Calculated properties

When ordered In$_{0.5}$Al$_{0.5}$Sb (space group R3m) is calculated with PBEsol+D3 (remark: without LO-TO splitting), the highest phonon wavenumber at q = 0 (without LO–TO splitting) is 318 1/cm.
We ran PET-OMAD-S (machine-learned potential) on Ta$_3$NbC$_3$Si (space group Immm) (remark: without LO-TO splitting) and found that its highest phonon wavenumber at q = 0 (without LO–TO splitting) is 696 1/cm.
We ran GFN1-xTB (tight binding) on rhombohedral InGaAl2P4 (space group #160) (under biaxial strain of -1% in the (0001) plane) (remark: without LO-TO splitting) and found that its highest phonon wavenumber at q = 0 (without LO–TO splitting) is 410 1/cm.
We ran optB86b-vdW on gamma-CuBr (space group F-43m) (-1% uniaxial strain along [111]) (remark: without LO-TO splitting) and found that its highest phonon wavenumber at q = 0 (without LO–TO splitting) is 135 1/cm. In the lab, unstrained CuBr (F-43m) shows a highest zone-centre phonon of 135 cm⁻¹ (77 K, inelastic neutron scattering).
We ran SevenNet-0 (machine-learned potential) on Pb2SbVO6 (space group Pmm2) (remark: without LO-TO splitting) and found that its highest phonon wavenumber at q = 0 (without LO–TO splitting) is 582 1/cm.
We ran PET-OMat-S (machine-learned potential) on TiO2 (space group Pnma) (+2.25% shear strain between [100] and [001]) (remark: without LO-TO splitting) and found that its highest phonon wavenumber at q = 0 (without LO–TO splitting) is 977 1/cm. When unstrained TiO2 (rutile, P42/mnm) is measured, the highest zone-centre phonon is 826 cm⁻¹ (single crystal, B2g mode).
When LaLuO$_2$S (space group P3m1) ((0001)-plane biaxial strain: -0.75%) is calculated with PBE (remark: without LO-TO splitting), the highest phonon wavenumber at q = 0 (without LO–TO splitting) is 671 1/cm.
When Sc2TiAlO6 (space group Fm-3m) is calculated with SevenNet-0 (machine-learned potential) (remark: without LO-TO splitting), the highest phonon wavenumber at q = 0 (without LO–TO splitting) is 878 1/cm.
When La$_2$Rh$_2$Li (space group P4/mbm) is calculated with PBEsol (remark: without LO-TO splitting), the highest phonon wavenumber at q = 0 (without LO–TO splitting) is 284 1/cm.
When SrTl (space group Pm-3m) (on the lattice of SrHg) is calculated with r2SCAN (remark: without LO-TO splitting), the highest phonon wavenumber at q = 0 (without LO–TO splitting) is 103 1/cm.
We ran rigid-ion Morse (force field) on Li$_8$GeO$_6$ (space group R$\bar{3}$) (remark: without LO-TO splitting) and found that its highest phonon wavenumber at q = 0 (without LO–TO splitting) is 795 1/cm.
We ran PBE on TiW$_5$N$_6$ (space group P$\bar{3}$1m) (remark: without LO-TO splitting) and found that its highest phonon wavenumber at q = 0 (without LO–TO splitting) is 608 1/cm.